* ZrBeSi in P6<sub>3</sub>/mmc, +1.5% biaxial strain parallel to (10-10): r²SCAN mean atomic volume 14.9 A^3/atom
* Ba<sub>3</sub>HfTi<sub>2</sub>O<sub>9</sub> in Pmm2, +1.2% biaxial strain parallel to (100): GGA-PBE mean atomic volume 14.1 A^3/atom
* Ta<sub>3</sub>FeS<sub>6</sub> in P6<sub>3</sub>22, FM state: GGA-PBE mean atomic volume 16.7 A^3/atom
* MgSnGe<sub>2</sub>N<sub>4</sub> in Cm, under 5 GPa pressure: PET-MAD-S 1.6 (machine-learned potential) mean atomic volume 12.8 A^3/atom
* rock-salt lanthanum monosulphide, under 1.5 GPa pressure: rSCAN mean atomic volume 25.0 A^3/atom; vs expt.: LaS (Fm-3m) at ambient pressure: volume 24.24 Å³/atom (diffraction)
* Sm<sub>2</sub>O<sub>2</sub>Te in I4/mmm: GGA-PBEsol mean atomic volume 19.8 A^3/atom; vs expt.: volume 20.23 Å³/atom (diffraction)
* ordered TiPtGe<sub>0.5</sub>Si<sub>0.5</sub> in Pmn2<sub>1</sub>, under uniaxial strain of -0.5% in the [010] direction: r²SCAN mean atomic volume 15.2 A^3/atom
* ZrGeTe4 in Cmc21: rev-vdW-DF2 mean atomic volume 29.6 A^3/atom; vs expt.: volume 29.04 Å³/atom (150 K, diffraction)
* InLiO in P4/mmm: GGA-PBE mean atomic volume 13.8 A^3/atom
* ordered ReS0.5SeTe0.5 in #156: PBE+D3(BJ) mean atomic volume 19.9 A^3/atom
* MgSnZn<sub>2</sub>O<sub>4</sub> in P-42m, under uniaxial strain of -1.6% in the [001] direction: MACE-MPA-0+D3(BJ) (machine-learned potential) mean atomic volume 13.6 A^3/atom
* cubic indium(III) nitride: SevenNet-l3i5 (machine-learned potential) mean atomic volume 16.2 A^3/atom; vs expt.: InN (P63mc): volume 15.39 Å³/atom (diffraction)
* Ge3Si3N8 in Imm2, -1.5% uniaxial strain along [100]: GGA-PBE mean atomic volume 9.2 A^3/atom
* ordered W<sub>0.5</sub>Mo<sub>0.5</sub>S<sub>1.75</sub>Se<sub>0.25</sub> in P3m1: GFN1-xTB (tight binding) (remark: doubtful: it relaxed to a cell whose proportions differ from the given one's by over 8%) mean atomic volume 17.5 A^3/atom
* PbHfO2S in Pmm2: GGA-PBE mean atomic volume 17.6 A^3/atom
* elemental bismuth in P4/nmm: r2SCAN+rVV10 (remark: doubtful) mean atomic volume 34.0 A^3/atom; vs expt.: Bi (R-3m): volume 35.38 Å³/atom (diffraction)
* Mg2AsO5 in Pnnm, -1% uniaxial strain along [010]: GGA-PBEsol mean atomic volume 13.2 A^3/atom
* ordered WS<sub>1.5</sub>Se<sub>0.5</sub> in P3m1, under 1.5 GPa pressure: PBE+D3(BJ) mean atomic volume 17.5 A^3/atom
* Bi<sub>2</sub>Se in P-3m1, -0.5% biaxial strain parallel to (0001): rVV10 mean atomic volume 32.3 A^3/atom
* KCuNbN<sub>2</sub> in P-4m2, -0.8% biaxial strain parallel to (100): GGA-PBEsol mean atomic volume 16.6 A^3/atom
* NaMgNdHg in F-43m: SevenNet-l3i5 (machine-learned potential) (remark: not the ground state) mean atomic volume 27.1 A^3/atom
* nickel in Im-3m: PET-OMat-S (machine-learned potential) mean atomic volume 10.8 A^3/atom; vs expt.: Ni (Fm-3m): volume 10.94 Å³/atom (293 K, diffraction)
* Pb<sub>2</sub>NI in R-3m: r²SCAN mean atomic volume 26.0 A^3/atom
* Ba4InNbO8 in C2/m, +1% biaxial strain in the (100) plane: GGA-PBE mean atomic volume 17.2 A^3/atom
* TiVGeSi<sub>3</sub> in C2: GGA-PBE mean atomic volume 13.9 A^3/atom
* CrTi<sub>2</sub>HfN<sub>4</sub> in P2/m, +0.8% biaxial strain parallel to (001): LDA mean atomic volume 9.5 A^3/atom
* Al<sub>6</sub>N<sub>5</sub>P in Cm: GGA-PBE mean atomic volume 12.0 A^3/atom
* Pb<sub>2</sub>ZnO<sub>3</sub> in C2/m: r²SCAN mean atomic volume 19.6 A^3/atom
* ZrSiO4 in P321: GGA-PBE mean atomic volume 20.9 A^3/atom; vs expt.: ZrSiO4 (I41/amd): volume 10.86 Å³/atom (diffraction)
* PbCd<sub>5</sub>S<sub>2</sub>Se<sub>4</sub> in Cm, under uniaxial strain of +1.5% in the [010] direction: GGA-PBEsol mean atomic volume 28.6 A^3/atom
* ordered Mg<sub>0.5</sub>Zn<sub>0.5</sub>Se in P3m1, under uniaxial strain of +1.5% in the [11-20] direction: GGA-PBE mean atomic volume 25.4 A^3/atom
* Mg2Pb in Fm-3m, +1.5% biaxial strain in the (001) plane: PET-OMat-S (machine-learned potential) mean atomic volume 28.0 A^3/atom; vs expt.: unstrained Mg2Pb (Fm-3m): volume 26.38 Å³/atom (293 K, diffraction)